1. VMoC₂ in P4/mmm, biaxially strained by +2.25% in the (110) plane: PBE+SOC density of states within about 0.2 eV of the Fermi energy 0.616 states/eV per atom, average vF 4.922 10⁵ m/s
2. PZT 50/50 (Pb₂ZrTiO₆) in Pmm2, +1% strain applied along the [001] axis: PBE maximum first-shell Pb–neighbour separation r_max 2.552 angstrom, average strain perpendicular to the loading direction -0.242 %
3. AlN, sheet: PBEsol lowest q = 0 optical phonon frequency ν_opt (minus sign if imaginary) 414.5 cm-1
4. rhombohedral aluminum carbide, +1% strain applied along the [0001] axis: PBE mean atomic volume 12 Å³/atom; vs expt.: unstrained Al4C3 (R-3m): volume = 11.42 Å³/atom (diffraction)